Simulation summary

H2CdO2 [P-3m1], -1.6% biaxial strain in the (0001) plane by LDA -> volume 8.8 Å³/atom [observed: unstrained H2CdO2 (Cm): volume = 9.85 Å³/atom (diffraction)]
CoNi3SiGe3 [Pm] by PBEsol -> volume 12.7 Å³/atom